Calculated properties

Task: estimate the r²SCAN result for Ir5MnZr2B2 (P4/mbm, #127).
Answer: volume 14 Å³/atom

Task: estimate the r²SCAN result for CuNb2O6 (Pbcn).
Answer: volume 11 Å³/atom
In experiments on CuNb2O6 (Pbcn), the volume is 11.26 Å³/atom (diffraction).

Q: What does GGA-PBEsol give for Sc24KB12Sb6N15 (P-31m, #162)?
A: The volume is 14 Å³/atom.

Q: What does r²SCAN give for K2NiF4-type VSr2O4?
A: The volume is 13 Å³/atom.
Measurements on VSr2O4 (I4/mmm) find a volume of 13.22 Å³/atom (diffraction).

Q: What does r²SCAN give for HgAu (R-3m, #166)?
A: The volume is 20 Å³/atom.

Task: estimate the r²SCAN result for Ti13Ca14H2O39 (Pm, #6).
Answer: volume 12 Å³/atom

Task: estimate the r²SCAN result for Ni18Ge7Si2 (P-6m2).
Answer: volume 11 Å³/atom

Task: estimate the r²SCAN result for D019 Mn3Ga (P63/mmc).
Answer: volume 15 Å³/atom

Task: estimate the r²SCAN result for Cr8Se13 (C2/m).
Answer: volume 21 Å³/atom

Q: What does r2SCAN+U give for PbZn2O4 (P4122)?
A: The volume is 12 Å³/atom.

Q: What does r²SCAN give for CaLi2O2 (Pnma, #62)?
A: The volume is 10 Å³/atom.

Task: estimate the r²SCAN result for Ga3CuP2Se2 (P-4m2, #115).
Answer: volume 21 Å³/atom

Task: estimate the r2SCAN+U result for CuIn11W12O48 (Cm).
Answer: volume 12 Å³/atom

Task: estimate the r²SCAN result for GaO (Imm2).
Answer: volume 15 Å³/atom

Task: estimate the r²SCAN result for PtCaGe2Te6 (R-3m, #166).
Answer: volume 28 Å³/atom

Task: estimate the r2SCAN+rVV10 result for Sr3SnSe3S (R3m).
Answer: volume 29 Å³/atom

Q: What does HSE give for Al17Zn6LiTe32 (P-4, #81)?
A: The volume is 31 Å³/atom.

Q: What does r2SCAN+U give for Mo5FeY18O36 (P-3, #147)?
A: The volume is 14 Å³/atom.

Task: estimate the r²SCAN result for ordered Hf0.5Zr1.5O3 (Cmm2, #35).
Answer: volume 11 Å³/atom

Q: What does r2SCAN+rVV10 give for ordered InSb0.2As0.4P0.4 (C2, #5)?
A: The volume is 28 Å³/atom.

Q: What does r²SCAN give for InHgPSe (Pmn2_1, #31)?
A: The volume is 27 Å³/atom.

Task: estimate the r²SCAN result for HfGa2Se2S2 (P-3m1, #164).
Answer: volume 25 Å³/atom

Task: estimate the r²SCAN result for LiNbCu2 (I-4).
Answer: volume 14 Å³/atom

Task: estimate the r²SCAN result for Zn8Au7Ag12Rh (R3m, #160).
Answer: volume 16 Å³/atom

Q: What does r2SCAN+U give for alpha-Cs2MoO4 (Pnma)?
A: The volume is 23 Å³/atom.
When Cs2MoO4 (Pnma) is measured, the volume is 23.15 Å³/atom (diffraction).

Q: What does r2SCAN+rVV10 give for VLi3Se4 (I-42m, #121)?
A: The volume is 23 Å³/atom.

Q: What does r²SCAN give for ThGe (P6_3/mmc, #194)?
A: The volume is 28 Å³/atom.
Experiment gives ThGe (Fm-3m) a volume of 27.45 Å³/atom (diffraction).

Q: What does rev-vdW-DF2 give for Sb2SiTe4 (R-3m, #166)?
A: The volume is 30 Å³/atom.

Q: What does r²SCAN give for Ga35ZnN36 (P3m1, #156)?
A: The volume is 11 Å³/atom.

Q: What does HSE06+D3 give for Rb8PbSn3Te12 (C2)?
A: The volume is 36 Å³/atom.

Task: estimate the optB86b-vdW result for SiPN (Pnma).
Answer: volume 14 Å³/atom

Task: estimate the r²SCAN result for TaYC2 (Pnma, #62).
Answer: volume 14 Å³/atom